formula	symmetry	system	theory	remark	result	measured
MoNbSSe<sub>3</sub>	P3m1	-	rVV10	-	average volume per atom 21.4 Å³ per atom	-
GaTaV	Imma	-	MACE-MPA-0 (machine-learned potential)	-	compression modulus 172 GPa	-
MoN<sub>2</sub>Zn	P6<sub>3</sub>mc	+1% equibiaxial strain in (10-10)	DFT (LDA)	-	mean density of states in a window of roughly ±0.2 eV centred on E<sub>F</sub> 0.035 states/eV per atom	-
B<sub>6</sub>NbSc<sub>2</sub>	P6/mmm	-	DFT (LDA)	-	average volume per atom 9.2 Å³ per atom	-
GeMnPdSiSr	C2	-	optB86b-vdW	-	magnetic moment per atom 0.57 μB/atom	-
Ag<sub>2</sub>S<sub>2</sub>Sr	I4<sub>1</sub>/amd	-2% [110] uniaxial strain	DFT-PBEsol	without LO-TO splitting	top zone-centre optical mode 348 cm^-1	-
CoNiZn<sub>2</sub>	P4/mmm	-	DFT-PBEsol	-	elastic stiffness c12 122.0 GPa; elastic stiffness c13 155.2 GPa; elastic stiffness c33 165.1 GPa; elastic stiffness c44 118.3 GPa; largest local spin magnetic moment μ<sub>spin</sub> 1.044 μ_B; ν (Hill average) 0.350	-
Ge<sub>2</sub>SrTe<sub>3</sub>	P-3m1	-	rSCAN	-	effective mass of electrons 0.22 m₀	-
ordered Cs<sub>0.5</sub>K<sub>1.5</sub>AuAs	Pm	-	DFT-PBEsol	-	effective mass of electrons 0.31 m₀	-
KNa2Au3As2	R-3m	-	SG4	-	Voigt–Reuss–Hill shear modulus 15.50 GPa; VRH-averaged elastic modulus E 40.33 GPa; elastic stiffness c11 53.26 GPa; elastic stiffness c12 24.57 GPa; elastic stiffness c13 21.82 GPa; elastic stiffness c33 60.75 GPa	-
LaYAgCu	P4mm	-	PET-MAD-S 1.6 (machine-learned potential)	-	elastic stiffness c44 21.84 GPa; ν (Hill average) 0.342; longitudinal wave velocity of the polycrystalline aggregate 3.497 km/s; aggregate shear-wave velocity V<sub>S</sub> 1.714 km/s; θ<sub>D</sub> from the mean sound velocity 199.4 K	-
cubic antiperovskite Ca<sub>3</sub>GeO	-	at 2 GPa	DFT-PBEsol	-	average volume per atom 19.8 Å³ per atom	Ca3GeO (Pm-3m) at ambient pressure: volume = 21.14 Å³/atom (diffraction)
Cu<sub>2</sub>MnPt	I4/mmm	+4.5% [110] uniaxial strain	WC	-	magnetic moment per atom 1.04 μB/atom	-
FeRu3	C2/m	-	DFT-PBEsol	not the ground state	lowest zone-center optical phonon frequency (negative if imaginary) 117.1 cm^-1	-
Ge<sub>4</sub>Rh<sub>4</sub>ScTi	Cmmm	-	DFT-r2SCAN	-	enthalpy of formation -0.64 eV per atom	-
Ca2Co3Ag	R-3m	-	DFT-PBEsol	-	aggregate shear-wave velocity V<sub>S</sub> 2.612 km/s; θ<sub>D</sub> from the mean sound velocity 342.7 K	-
Al<sub>2</sub>Ga<sub>4</sub>N<sub>3</sub>P<sub>3</sub>	C222	-	DFT-r2SCAN	without LO-TO splitting	top zone-centre optical mode 571 cm^-1	-
NiAu3	I4/mmm	-	DFT-r2SCAN	doubtful	average Fermi velocity 5.590 10⁵ m/s	-
ordered Sr<sub>0.5</sub>Ca<sub>0.5</sub>Se<sub>3</sub>	P-4	-	DFT-PBEsol	-	effective mass of electrons 0.42 m₀	-
LaPPd	P-6m2	-	DFT-PBEsol	-	mean density of states in a window of roughly ±0.2 eV centred on E<sub>F</sub> 0.311 states/eV per atom; average Fermi velocity 3.475 10⁵ m/s; Voigt–Reuss–Hill shear modulus 49.52 GPa; VRH-averaged elastic modulus E 129.8 GPa; elastic stiffness c11 210.2 GPa; elastic stiffness c12 108.7 GPa	-
ordered W<sub>0.5</sub>Mo<sub>0.5</sub>	Fd-3m	-	DFT-HSE06	-	calculated E<sub>g</sub> 0.00 eV	-
AgPdSc<sub>4</sub>	Cmmm	-	DFT-HSE06	without LO-TO splitting	top zone-centre optical mode 235 cm^-1	-
As<sub>4</sub>BGaSb<sub>2</sub>	P3m1	using the GaAl<sub>2</sub>BAs<sub>4</sub> cell parameters	DFT-PBEsol	-	mean density of states in a window of roughly ±0.2 eV centred on E<sub>F</sub> 0.437 states/eV per atom	-
AlBi₃Ga₃P	Pmm2	at the lattice parameters of Ga₃AlPSb₃	DFT-HSE06	-	calculated E<sub>g</sub> 0.00 eV	-
Cd<sub>2</sub>Pt	Fm-3m	-	SOGGA	-	enthalpy of formation -0.11 eV per atom	-
ordered Cs<sub>0.5</sub>Rb<sub>1.5</sub>TlInTe<sub>2</sub>	Pm	-	DFT-r2SCAN	-	lowest zone-center optical phonon frequency (negative if imaginary) 20.27 cm^-1	-
CaGa2SiP2N2	Fmm2	-	DFT-PBEsol	-	enthalpy of formation -0.52 eV per atom	-
CdLa<sub>2</sub>O<sub>6</sub>Si	R-3	-	DFT-PBEsol	-	average volume per atom 12.2 Å³ per atom	-
CsNaSe	P-6m2	-	DFT (LDA)	-	calculated E<sub>g</sub> 1.46 eV	-
barium triselenide	P-42<sub>1</sub>m	-	DFT-r2SCAN	-	average volume per atom 29.0 Å³ per atom	volume = 28.15 Å³/atom (diffraction)
calcium difluoride	Pnnm	-	B3PW91	-	calculated direct gap E<sub>g</sub>,dir 9.306 eV	CaF2 (fluorite, Fm-3m): smallest direct gap = 11.7 eV (single crystal, Γ15-Γ1 interband transition, above exciton peak, reflection spectra)
GaLa<sub>3</sub>Mg<sub>2</sub>	P-3m1	-	DFT (LDA)	-	enthalpy of formation -0.25 eV per atom	-